First-principles data

formula; symmetry; case; method; remark; formation energy [eV/atom]; expt.
In2GaPSb2; No. 156; -; r2SCAN+rVV10; doubtful: it includes the strain energy of another functional's geometry; -0.2; -
FeRh2Co; No. 119; -; MACE-MPA-0 (machine-learned potential); -; 0.0; -
Al2TeSe4; No. 87; -; PET-OMAD-S (machine-learned potential); -; -0.6; -
Ti3V2N4; No. 12; -; DFT (r2SCAN); -; -1.6; -
Ag2Cu5; R-3m; -; hybrid DFT (HSE06); doubtful: it includes the strain energy of another functional's geometry; 0.1; -
Sn2Ge2S3Se5; No. 6; ultrathin sheet, 1-layer slab; PBEsol+D3(BJ); doubtful: it includes the strain energy of another functional's geometry; -0.2; -
Pt5Ag6; No. 12; -; DFT (PBEsol); -; 0.0; -
Ag2HgGeS3Te; Cm; -; mBEEF; doubtful: it includes the strain energy of another functional's geometry; -0.2; -
Ni2CuAl; No. 47; -; hybrid DFT (HSE06); doubtful: it includes the strain energy of another functional's geometry; -0.4; Ni2CuAl (alloy, Pm-3m): formation enthalpy -155.6 kJ/mol (high-temperature direct reaction calorimetry)
LiCl2; No. 2; -; DFT (PBEsol); -; -1.3; -
Zr3VS8; No. 166; ultrathin sheet, 1-layer slab; HSE06+D3(BJ); doubtful: it includes the strain energy of another functional's geometry; -1.5; -
CaYAgS3; No. 11; -; hybrid DFT (HSE06); -; -1.7; -
CaPd2Sn; P63/mmc; -; SCAN+rVV10; doubtful: it includes the strain energy of another functional's geometry; -0.8; -
Co2Ga2Sn; P-3m1; -; MACE-MPA-0 (machine-learned potential); -; -0.2; -
Bi2Sb2S3Te3; No. 10; -; rVV10; -; -0.3; -
ordered Zr0.75Ti0.25Te2; No. 166; -; rev-vdW-DF2; -; -0.8; -